Simulation summary

Task: estimate the HSE06 hybrid DFT result for tetragonal TiAgAu [I4mm] (on the lattice of TiPtAu).
Answer: net spin moment 0.2 μB/atom

Task: estimate the HSEsol+SOC result for orthorhombic YPb₂ [Cmcm] (-0.75% biaxial strain in the (100) plane).
Answer: density of states N(E) averaged over approximately EF ± 0.2 eV 0.488 states/eV per atom, total energy per atom referenced to zero strain 0.724 meV atom⁻¹ and average in-plane stress (σxx + σyy)/2 (tensile > 0) -0.637 GPa

Q: What does PBEsol+SOC give for cubic SbRh₃ [Pm3̄m] (+1.2% biaxial strain in the (001) plane) (remark: without LO-TO splitting)?
A: The highest optical phonon frequency at Γ is 232 cm^-1.

Task: estimate the DFT (PBEsol) result for cubic TiPtCuAl [F4̄3m].
Answer: minimum optical phonon frequency ω_min at the Γ point (imaginary modes negative) 95.23 cm^-1

Q: What does PET-OMAD-S (machine-learned potential) give for orthorhombic TiGeO₄ [Cmmm] (on the lattice of HfGeO4) (remark: without LO-TO splitting)?
A: The highest optical phonon frequency at Γ is 683 cm^-1.

Q: What does mBJ give for monoclinic GeC₂O₄ [C2/c]?
A: The calculated Eg^dir is 3.894 eV.

Task: estimate the PBEsol+DMFT result for hexagonal Ti₆Se₅O [P6̄2m].
Answer: largest lasting magnetic moment of any d shell in the paramagnetic regime 0.072 Bohr magnetons, maximum instantaneous local moment of a d shell 1.590 Bohr magnetons and effective mass enhancement 1.293

Q: What does DFT (PBEsol) give for davemaoite (CaSiO₃) [Pm3̄m] (+3% biaxial strain in the (110) plane)?
A: The average volume per atom is 10 Å3/atom.
When unstrained CaSiO3 (P-1) is measured, the volume is 13.26 Å³/atom (diffraction).

Q: What does rVV10 give for monoclinic Ag₂HfBr₅Cl [Cm]?
A: The average volume per atom is 29 Å3/atom.

Task: estimate the BEEF-vdW result for tetragonal HfCo₂B₂ [I4/mmm].
Answer: density of states N(E) averaged over approximately EF ± 0.2 eV 0.400 states/eV per atom

Task: estimate the HSE06 hybrid DFT result for tetragonal CaSc₂Rh₃ [P4/mmm] (on the lattice of CaSc2Pt3) (remark: without LO-TO splitting).
Answer: highest optical phonon frequency at Γ 261 cm^-1

Q: What does DFT (PBEsol) give for SnSi6C [Pm]?
A: The average volume per atom is 18 Å3/atom.

Q: What does PET-OMat-S+D3(BJ) (machine-learned potential) give for BaSr2Mg6N6 [P-31m]?
A: The shear sound speed (polycrystalline) is 4.219 km/s and the θD^el is 564.9 K.

Task: estimate the HSE06 hybrid DFT result for hexagonal LaIr₃B₂ [P6/mmm] (remark: doubtful: it relaxed to a cell whose proportions differ from the given one's by over 8%).
Answer: average volume per atom 14 Å3/atom
Experimentally, it has a volume of 13.82 Å³/atom (diffraction).

Task: estimate the SCAN+rVV10 result for tetragonal BaPdZn₂Si [I4mm] (+4.5% shear strain between [110] and [001]).
Answer: density of states N(E) averaged over approximately EF ± 0.2 eV 0.423 states/eV per atom, total energy per atom referenced to zero strain 4.241 meV atom⁻¹ and shearing stress 1.659 GPa

Task: estimate the r2SCAN meta-GGA result for orthorhombic LaSc₂In₂N₅ [Imm2] (on the lattice of YSc2In2N5).
Answer: avg. NN distance rNN 2.231 Å and average of the 6 shortest interatomic distances from the La site 2.446 Å

Task: estimate the SOGGA11 result for trigonal Ac₂O₃ [P3̄m1].
Answer: average volume per atom 18 Å3/atom
In the lab, Ac2O3 (P-3m1) shows a volume of 18.16 Å³/atom (diffraction).

Q: What does r2SCAN meta-GGA give for rhombohedral SrCaAsI [R3m] (remark: without LO-TO splitting)?
A: The highest optical phonon frequency at Γ is 203 cm^-1.

Task: estimate the HSE06 hybrid DFT result for trigonal ZnIr₂Sn₂ [P3̄m1] (on the lattice of MgIr2Sn2) (remark: without LO-TO splitting).
Answer: highest optical phonon frequency at Γ 202 cm^-1

Q: What does WC give for cubic TaNiCo₄ [F4̄3m]?
A: The density of states N(E) averaged over approximately EF ± 0.2 eV is 1.755 states/eV per atom, the spin polarization P close to the Fermi level is -65.97 % and the largest atomic spin magnetic moment is 1.057 Bohr magnetons.

Task: estimate the r2SCAN+SOC result for tetragonal LaCo₂B₂ [I4/mmm] (at 3 GPa).
Answer: calculated VBM–CBM gap 0.0 eV
Experiment gives LaCo2B2 (I4/mmm) at ambient pressure a band gap of 0 eV (metallic, no gap).

Q: What does DFT (PBEsol) give for cubic IrCd₂ [Fm3̄m] (on the lattice of IrIn2)?
A: The minimum optical phonon frequency ω_min at the Γ point (imaginary modes negative) is 133.1 cm^-1.

Q: What does ωB97X give for monoclinic wolframite ScNbO₄ (on the lattice of InNbO4)?
A: The calculated Eg^dir is 10.16 eV.
Measurements on ScNbO4 (P2/c) find an optical gap of 4.8 eV (from a fit with excitons, not a Tauc plot, at room temperature, by diffuse reflectance, on a powder).

Q: What does DFT (PBEsol) give for hexagonal Cu₃Zn [P6₃/mmc]?
A: The average volume per atom is 12 Å3/atom.